crystal  symmetry  case  experimental value  functional  remark  result
tetragonal Ba<sub>2</sub>SrTi<sub>3</sub>O<sub>9</sub>  P4mm  neutral Ba vacancy (site 2 of 2), 30-atom cell, from the pure elements  -  r2SCAN  doubtful: it includes the strain energy of another functional's geometry  defect formation energy 9.55 eV
rhombohedral BiScSTe<sub>2</sub>  R3m  -  -  PBE+D3(BJ)  doubtful: the gap is so narrow that the bands may be inverted  hole mass (harmonic mean over directions) 0.130 m_e
CrB-type SrSi  Cmcm  -  formation enthalpy = -103.4 kJ/mol (powder, 298 K, Knudsen effusion mass spectrometry and weight loss)  PBE+rVV10L  doubtful: it includes the strain energy of another functional's geometry  energy of formation -0.49 eV/atom
chalcopyrite CuGaSe<sub>2</sub>  -  (110)-oriented surface, 8.0 Å film  -  LDA  -  ionization energy 5.28 eV
wurtzite SnC  P6<sub>3</sub>mc  (10-10)-oriented surface, 6.1 Å film, hydrogen-capped  -  PW91  -  electron affinity 2.11 eV
trigonal ordered HgSe<sub>0.5</sub>Te<sub>0.5</sub>  P3m1  (11-20)-oriented surface, 4.4 Å film  -  PBEsol  doubtful: it includes the strain energy of another functional's geometry  surface energy 0.11 J/m2
C49 TiSi<sub>2</sub>  Cmcm  -  TiSi2 (Fddd): formation enthalpy = -42.9 kcal/mol, or -0.62 eV/atom (298 K)  revPBE  doubtful: it includes the strain energy of another functional's geometry  energy of formation -0.53 eV/atom
MgHfN2  I-42d  (110) surface, 5.1 Å film  -  PBE  -  ionization energy 3.85 eV
orthorhombic PbO  -  free-standing 2D crystal, 2 layers  -  LDA  -  hole mass (harmonic mean over directions) 1.805 m_e
chalcopyrite CuAlS<sub>2</sub>  -  Ga substituting for Al, 1 in 8  -  PET-OMat-S (machine-learned potential)  -  substitution energy 0.97 eV
cubic MoCoSi  F-43m  -  -  PBE  doubtful  density of states within about 0.4 eV of the Fermi level 1.035 states/eV per atom; spin polarisation near the Fermi level 35.02 %
Ag5PS4  Cmc21  -  -  r2SCAN  doubtful  hole mass (harmonic mean over directions) 0.822 m_e
tetragonal HfO<sub>2</sub>  -  (100)-oriented surface, 3.6 Å film  -  LDA  -  ionization energy 6.38 eV
tetragonal LaIrP  I4<sub>1</sub>md  -  -  PBE  doubtful: it includes the strain energy of another functional's geometry  energy of formation -1.14 eV/atom
HgIn<sub>2</sub>  -  (100)-oriented film, about 9 Å thick, with Au for the outermost Hg  -  vdW-DF-cx  doubtful  density of states within about 0.2 eV of the Fermi level 0.467 states/eV per atom
rock-salt LaSe  -  (110)-oriented surface, 10.6 Å film  -  PBEsol  -  density of states within about 0.2 eV of the Fermi level 0.732 states/eV per atom
tetragonal Li<sub>3</sub>PS<sub>4</sub>  I-42m  (100)-oriented surface, 11.1 Å film  -  PBE0@PBE  -  ionization energy 6.82 eV
orthorhombic ordered W<sub>0.25</sub>Mo<sub>0.75</sub>Te<sub>2</sub>  Imm2  neutral antisite W on the Mo sublattice (site 1 of 2), 24-atom cell, from the pure elements  -  rev-vdW-DF2  -  defect formation energy 0.62 eV
rhombohedral PtCuAl<sub>4</sub>  R-3m  (11-20)-oriented surface, 4.1 Å film  -  PBE  -  work function 4.31 eV
orthorhombic SrCaSi  Pnma  (001)-oriented surface, 18.0 Å film  -  HSE06@PBE  -  calculated smallest direct gap 0.650 eV
orthorhombic VTaNbC<sub>3</sub>  Imm2  (010)-oriented surface, 6.6 Å film  -  PBE  -  mean distance to the nearest neighbour 2.111 Å; distance between the film's outermost nuclei 4.541 Å; shortest distance between two atoms 1.985 Å
cubic ReSTe  F-43m  (001)-oriented surface, 5.0 Å film  -  LDA  -  work function 4.87 eV
orthorhombic PtSi<sub>2</sub>C<sub>2</sub>Sn  Imm2  -  -  PBE  doubtful  density of states within about 0.2 eV of the Fermi level 0.147 states/eV per atom
zinc-blende Si<sub>0.5</sub>Ge<sub>0.5</sub>  -  Co substituting for Si, 1 in 16  -  r2SCAN  -  net spin moment of the cell 1 μB; largest spin moment on one atom 1.216 μB
rhombohedral PbSiGe<sub>2</sub>  R3m  (11-20)-oriented surface, 8.3 Å film  -  LDA  -  work function 4.63 eV
orthorhombic ordered Mo<sub>0.75</sub>W<sub>0.25</sub>Si<sub>2</sub>  Immm  (010)-oriented surface, 11.8 Å film  -  PBEsol  -  work function 4.51 eV
CuGa5Se8  P-42m  neutral Se vacancy (next to 3 Ga), 28-atom cell, from the pure elements  -  MACE-MPA-0 (machine-learned potential)  -  defect formation energy 2.55 eV
CdSnTe3  R3m  Sb substituting for Sn, 25% Sb  -  PBEsol  -  density of states within about 0.4 eV of the Fermi level 0.582 states/eV per atom
rhombohedral GaAlO<sub>3</sub>  R-3  (10-11)-oriented surface, 8.1 Å film  -  PBE  -  electron affinity 4.63 eV
orthorhombic ordered PbZr<sub>0.5</sub>Ti<sub>0.5</sub>O<sub>3</sub>  Amm2  (010)-oriented surface, 12.0 Å film  -  HSEsol  -  electron affinity 2.81 eV
(100) orthorhombic Mg3SSeTe surface  #44  d_slab = 10.7 Å  -  PET-MAD-S 1.6 (machine-learned potential)  -  surface energy 0.49 J/m2
orthorhombic TiSi  Cmmm  (010)-oriented surface, 12.5 Å film  -  PW91  -  density of states within about 0.2 eV of the Fermi level 0.682 states/eV per atom